Computed values

## tetragonal Mn₄FeSiB₂ (I4/mcm)
r2SCAN meta-GGA results
maximum magnetic moment on an individual atom: 2.39 μ_B
Js: 1.61 T
absolute spin polarisation at the Fermi level: 3 %
energy of the lowest non-ferromagnetic order relative to the ferromagnetic state: 42 meV per magnetic atom
measured: saturation moment per atom 0.8759 μB (polycrystal, 5 K, SQUID magnetometry)

## rhombohedral Ti₂Fe₃Al (R3̄m)
DFT (PBEsol) results
enthalpy of formation: -0.36 eV per atom

## monoclinic Cr₂Sn₂S₅ (Pc)
r²SCAN+rVV10 results
maximum magnetic moment on an individual atom: 2.70 μ_B
Js: 0.00 T
energy of the lowest non-ferromagnetic order relative to the ferromagnetic state: -80 meV per magnetic atom

## LaSmSiO5 (C2/c)
r2SCAN meta-GGA results
remark: 4f levels left out
theoretical direct band gap: 5.26 eV

## rhombohedral PaSc₃OsPt₃Sb₄ (R3m)
r2SCAN meta-GGA results
G: 55 GPa
Young modulus: 144 GPa

## monoclinic CuIrO₄ (P2₁/c)
r2SCAN meta-GGA results
density: 8.69 g cm⁻³
cohesive energy: 4.45 eV per atom
density of states at the Fermi energy: 0.321 per eV per atom

## orthorhombic BeBrF (310) surface (Pbcm)
r²SCAN+rVV10 results
surface energy: 0.10 J m⁻²

## ZrRu2O6 (P-31m)
r2SCAN meta-GGA results
cell volume per atom: 11.4 Å3/atom

## tetragonal TiV₅Ga₂ (P4̄m2)
r2SCAN meta-GGA results
cell volume per atom: 14.4 Å3/atom

## monoclinic CoNbTe₂ (P2₁/c)
r2SCAN meta-GGA results
maximum magnetic moment on an individual atom: 1.29 μ_B
Js: 0.00 T
absolute spin polarisation at the Fermi level: 0.00 %
energy of the lowest non-ferromagnetic order relative to the ferromagnetic state: -6 meV per magnetic atom

## tetragonal KAg₂F₆ (P4/m)
r2SCAN meta-GGA results
theoretical electronic band gap: 0.17 eV

## tetragonal Tl₂RaGeTe₄ (310) surface (I4̄2m)
r2SCAN meta-GGA results
surface energy: 0.24 J m⁻²

## ZnHfS3 (P21/m), no spin
r²SCAN+rVV10 results
cell volume per atom: 21.6 Å3/atom

## cristobalite-type BPO₄
diffusion Monte Carlo on cohesion (with LDA's fixed nodes) results
cohesive energy E_coh from diffusion quantum Monte Carlo: 5.95 eV per atom

## tetragonal AgHg₂InTe₄ (110) surface (I4̄)
r²SCAN+rVV10 results
surface energy: 0.36 J m⁻²

## BaNb2Co2As4 (Pmna)
r2SCAN meta-GGA results
cell volume per atom: 22.8 Å3/atom

## tetragonal RuSiO₄ (I4₁md)
r2SCAN meta-GGA results
enthalpy of formation: -1.97 eV per atom

## monoclinic K₆PbMgSc₄S₁₂ (P2/m)
HSE06 hybrid DFT results
theoretical electronic band gap: 1.31 eV

## monoclinic FeInHf₂O₆ (P2₁/c)
r²SCAN+U results
enthalpy of formation: -2.89 eV per atom

## MgPtZn (P63/mmc)
a learned potential, on a structure that the potential relaxed and DFT didn't results
volume after relaxation with a machine-learning interatomic potential instead of DFT: 15.53 Å3/atom
energy of formation ΔEf from a machine-learned interatomic potential at the geometry optimized with that potential rather than DFT: -0.564 eV per atom
energy relative to competing phases from a machine-learning potential, on a geometry optimized with the potential but not with DFT: 62 meV/atom

## triclinic Ge₃As₂Se₃ (P1)
r²SCAN+rVV10 results
enthalpy of formation: -0.20 eV per atom

## rhombohedral Ca₄VO₅ (R3̄m)
r2SCAN meta-GGA results
energy lowering from the most stable collinear to a spiral spin structure: 6.0 meV per magnetic atom
spin-spiral rotation angle per unit length: 361 ° per nm
spin-spiral period: 10 Å
angle away from parallel or antiparallel alignment for the spiral's nearest rotating spins: 60 deg

## triclinic K₈SrCdW₄ReO₂₀(AsO₄) (P1)
HSE06 hybrid DFT results
theoretical direct band gap: 4.22 eV
density: 4.03 g cm⁻³
decomposition energy ΔEd (compound minus competing phases): 24 meV/atom

## tetragonal U₄Co₄GaAl (P4/m)
r2SCAN meta-GGA results
bulk modulus: 112 GPa

## Ga3VO6 (Cm)
r²SCAN+U results
cell volume per atom: 10.7 Å3/atom

## Fe2Co (P-3m1)
r2SCAN meta-GGA results
cell volume per atom: 11.5 Å3/atom

## La3O4F (Cmcm)
r2SCAN meta-GGA results
density: 5.86 g cm⁻³
decomposition energy ΔEd (compound minus competing phases): 60 meV/atom
cohesive energy: 6.80 eV per atom

## La5YGe4 (C2/m)
r2SCAN meta-GGA results
cell volume per atom: 28.6 Å3/atom

## triclinic Li₅Fe₄SiO₄(PO₄)₃ (P1), element: Li
r²SCAN+U results
mean binding energy Eb of the Li atoms: 3.46 eV
mean deinsertion voltage from the starting composition to the Li-free host: 3.46 V
(V_filled − V_empty)/V_empty for Li insertion: -14.5 %
energy of the fully Li-extracted structure relative to competing phases: 107 meV/atom
gravimetric energy density as a cathode for Li-ion batteries: 730 Wh/kg

## α-KNO₃ (001) surface
r²SCAN+rVV10 results
surface energy: 0.24 J m⁻²

## Rb5K4Pt2C4I5 (C2/m)
rev-vdW-DF2 results
density: 3.71 g cm⁻³
decomposition energy ΔEd (compound minus competing phases): 32 meV/atom

## monoclinic La₂AlO₄ (P2₁/c)
r2SCAN meta-GGA results
density: 5.29 g cm⁻³
decomposition energy ΔEd (compound minus competing phases): 56 meV/atom
cohesive energy: 6.70 eV per atom